Computed values

compound; symmetry; system; functional; remark; result; experiment
AlZr4N5; #166; -; MACE-MPA-0 (machine-learned potential); -; volume 11.6 Å³/atom; -
In2SnGeP4; #42; -1.5% (001) biaxial strain; DFT (r2SCAN); -; "average DOS within approximately ±0.2 eV of the Fermi level 0.106 states/eV per atom; E_strained − E_unstrained 3.775 meV per atom; average in-plane normal stress (+ tensile, − compressive) -1.611 GPa"; -
Al3GaSc3P7; #160; -; PET-MAD-S 1.6 (machine-learned potential); -; bulk modulus K 73 GPa; -
Sn3In2Pd3; #166; at 5 GPa; r2SCAN+rVV10+SOC; -; average DOS within approximately ±0.2 eV of the Fermi level 0.333 states/eV per atom; -
AlGaSb2; #186; -; DFT (LDA); doubtful: it includes the strain energy of another functional's geometry; ΔEf 0.08 eV per atom; -
CaZrO3; Amm2; -; DFT-PBEsol; -; "crystal density 4.271 g cm⁻³; nearest-neighbor distance averaged over all atoms 2.059 angstrom; a 4.056 angstrom; unit-cell parameter b 5.726 angstrom; unit cell dimension c 6.003 angstrom; mean distance d_avg of the 5 nearest atoms from the Ca site 2.484 angstrom"; CaZrO3 (perovskite type, Pnma): density 4.621 g/cm³ (X-ray cell volume)
Rh3IrW4; #42; -; DFT (r2SCAN); -; ΔEf -0.18 eV per atom; -
PtBaO3; #194; -; PET-OMat-S (machine-learned potential); -; volume 16.0 Å³/atom; -
C2Cl4N3P; #63; -1.5% (010) biaxial strain; r2SCAN+D4; -; volume 19.0 Å³/atom; -
Fe3N2; R-3c; spins 120° order; AM05; -; "average DOS within approximately ±0.2 eV of the Fermi level 1.093 states/eV per atom; maximum spin magnetic moment on a single atom 0.569 μ_B; energy relative to the FM-initialized state 2.434 meV per Fe atom"; -
alpha-TeO2; #92; (001)-plane biaxial strain: +3%, cell clamped out of plane; DFT (r2SCAN); -; calculated direct band gap 3.354 eV; unstrained TeO2 (alpha-TeO2 (paratellurite), P41212): smallest direct gap 3.79 eV (powder, diffuse reflectance spectroscopy)
chalcostibite CuSbS2; #62; at 3 GPa; hybrid DFT (HSE06); -; calculated direct band gap 1.854 eV; CuSbS2 (Pnma) at ambient pressure: smallest direct gap 1.6 eV (300 K, optical absorption)